Simulation summary

At the PBE level, westerveldite (FeAs) shows an atomic volume of 14 Å³/atom. Experiment gives it a volume of 13.81 Å³/atom (diffraction). According to PBE+U, hexagonal KNiAs3O9 (P-6c2) has a total magnetic moment per atom of 0.0 μ_B/atom. At the PBEsol level, pseudobrookite Fe2TiO5 ((100) biaxial strain, ε = +1.5%) shows a total magnetic moment per atom of 0.0 μ_B/atom. At the PBE level, tetragonal SrTiO3 ((001) biaxial strain, ε = -1%) shows a strain along the (001) plane normal of 0.743 %. According to Stillinger-Weber (force field), trigonal ordered Cd0.875Zn0.125S (P3m1) has an atomic volume of 24 Å³/atom. According to PBEsol, a 2D slab of AlPS4 has an E_f of -0.6 eV per atom. At the GFN1-xTB (tight binding) level, a 2D slab of ordered MoS0.5Se1.5 (+0.75% in-plane biaxial strain) shows a computed bandgap of 1.2 eV. At the SevenNet-l3i5 (machine-learned potential) level, orthorhombic WMoFeB2 (Cmmm) (remark: without LO-TO splitting) shows a highest-frequency Γ mode without LO–TO splitting of 570 cm⁻¹. At the PBE+D3(BJ) level, In3GaTe2Se2 (P3m1) (remark: doubtful: the gap is so narrow that the bands may be inverted) shows a me* of 0.05 m0. According to PBE+D3(BJ), hexagonal AgGaSSe (P-6m2) has an E_f of -0.1 eV per atom. According to r²SCAN, a 2D slab of PbO has a computed bandgap of 3.2 eV. According to PBEsol, tetragonal Sr2SnTiO6 (I4/m) ((100) biaxial strain, ε = -0.5%) has a lowest ω_opt(Γ) (< 0 if imaginary) of -53.97 cm⁻¹, an average high-frequency dielectric constant of 4.976 and a long-wavelength refractive index n∞ averaged over polarisation directions of 2.231. According to PBEsol, tetragonal Co2NiAl (I4/mmm) has an atomic volume of 11 Å³/atom. At the r²SCAN level, rhombohedral ordered Mg0.5Zn0.5O (R-3m) (+1.2% [0001] uniaxial strain) shows a me* of 0.28 m0. According to r²SCAN, orthorhombic TaWMo2P4 (Pmm2) ((001) biaxial strain, ε = +0.8%) has an atomic volume of 15 Å³/atom. At the r²SCAN level, tetragonal BaMgAsF (P4/nmm) shows an E_f of -2.3 eV per atom.